| Formula | Symmetry | Case | Functional | Mean atomic volume [Å³ per atom] | expt. |
|---|---|---|---|---|---|
| La5ScO9 | P3m1 | - | GGA-PBE | 15.8 | - |
| Al6N5As | Cm | - | r²SCAN | 12.0 | - |
| D022 NbPd₃ | - | -2.4% biaxial strain in the (100) plane | r²SCAN | 15.0 | unstrained NbPd3 (I4/mmm): volume 14.90 Å³/atom (diffraction) |
| ScAl₃C₃ | #194 | +2.25% biaxial strain in the (0001) plane | LDA | 11.7 | unstrained ScAl3C3 (P63/mmc): volume 11.68 Å³/atom (diffraction) |
| ordered CdS₀.₅Se₀.₅ | #115 | - | PET-OMat-S (machine-learned potential) | 28.0 | - |
| MgSr₂TeO₆ | #123 | P4/mmm order with 33% unlike pairs | PET-OMAD-S (machine-learned potential) | 13.3 | - |
| MgZn3O4 | P3m1 | +3% uniaxial strain along [0001] | PET-OMAD-S (machine-learned potential) | 12.0 | - |
| SiO2 | C2221 | -3% biaxial strain in the (100) plane | r²SCAN | 13.9 | unstrained SiO2 (C2221): volume 15.08 Å³/atom (diffraction) |
| Rh₃Te₈ | #148 | -0.75% uniaxial strain along [1-100] | PW91 | 25.3 | - |
| SbScAl₂O₆ | #146 | - | GGA-PBEsol | 10.3 | - |
| Au2CuSn3 | Cm | -3% biaxial strain in the (010) plane | GGA-PBEsol | 20.6 | - |
| K₂SnO₃ | #62 | +3% biaxial strain in the (100) plane | MACE-MPA-0 (machine-learned potential) | 19.5 | unstrained K2SnO3 (Pnma): volume 17.66 Å³/atom (diffraction) |
| tetragonal Mo₂N | - | +1.2% biaxial strain in the (001) plane | GGA-PBEsol | 11.9 | unstrained Mo2N (I41/amd): volume 11.76 Å³/atom (diffraction) |
| BaPbSn2S4 | C2/m | +1% biaxial strain in the (010) plane | MACE-MPA-0 (machine-learned potential) | 28.5 | - |
| Ru₃IrO₈ | #12 | +1.5% biaxial strain in the (001) plane | GGA-PBEsol | 10.4 | - |
| Ba₂ZrPbO₆ | #225 | +0.75% biaxial strain in the (111) plane | GGA-PBEsol | 15.2 | - |
| Cd3BN3 | P4/mmm | +2% uniaxial strain along [100] | WC | 13.4 | - |
| CuAu-ordered GaAs₀.₅P₀.₅ | - | -1.5% biaxial strain in the (001) plane | PBE+D3(BJ) | 21.3 | - |
| Au3InBi | P2/m | -1% biaxial strain in the (001) plane | GGA-PBEsol | 22.2 | - |
| ordered Al₀.₅InGa₀.₅O₃ | #146 | -3% biaxial strain in the (0001) plane | MACE-MPA-0 (machine-learned potential) | 10.8 | - |
| HfZr2NbO8 | C222 | - | SevenNet-0 (machine-learned potential) | 14.4 | - |
| β′-AgZn | Pm-3m | - | GGA-PBE | 16.2 | volume 15.72 Å³/atom (diffraction) |
| ordered IrPdGe₀.₅Si₀.₅ | #156 | - | MACE-MPA-0 (machine-learned potential) | 15.2 | - |
| PtAg₃Sn₄ | #10 | - | vdW-DF2 | 27.0 | - |